Computed values

rocksalt TiC, under biaxial strain of +2% in the (111) plane / GFN1-xTB (tight binding) (remark: without LO-TO splitting) / highest phonon wavenumber at q = 0 (without LO–TO splitting) 354 1/cm
NbW$_2$SnSi$_5$ (space group Cm, No. 8) / PET-OMat-S (machine-learned potential) (remark: without LO-TO splitting) / highest phonon wavenumber at q = 0 (without LO–TO splitting) 393 1/cm
SnWO$_5$ (space group I4mm, No. 107) / PBE (remark: without LO-TO splitting) / highest phonon wavenumber at q = 0 (without LO–TO splitting) 992 1/cm
In3GaAs3Bi (space group Amm2) / LDA (remark: without LO-TO splitting) / highest phonon wavenumber at q = 0 (without LO–TO splitting) 219 1/cm
2H delafossite CuInO$_2$, under biaxial strain of -1.2% in the (0001) plane / PBEsol (remark: without LO-TO splitting) / highest phonon wavenumber at q = 0 (without LO–TO splitting) 717 1/cm [expt.: unstrained CuInO2 (3-layer polytype, R-3m): highest zone-centre phonon = 678 cm⁻¹ (powder, Raman)]
Pt$_6$SnSi$_2$ (space group P$\bar{6}$2m, No. 189) / PET-OMAD-S (machine-learned potential) (remark: without LO-TO splitting) / highest phonon wavenumber at q = 0 (without LO–TO splitting) 372 1/cm
tetragonal InGaAl2N4 (space group P-42m, no. 111), at 7.5 GPa / PBE (remark: without LO-TO splitting) / highest phonon wavenumber at q = 0 (without LO–TO splitting) 686 1/cm
tiemannite (HgSe), at a pressure of 2 GPa / PBE (remark: without LO-TO splitting) / highest phonon wavenumber at q = 0 (without LO–TO splitting) 124 1/cm [expt.: HgSe (F-43m) at ambient pressure: highest zone-centre phonon = 132 cm⁻¹ (far-infrared reflectivity)]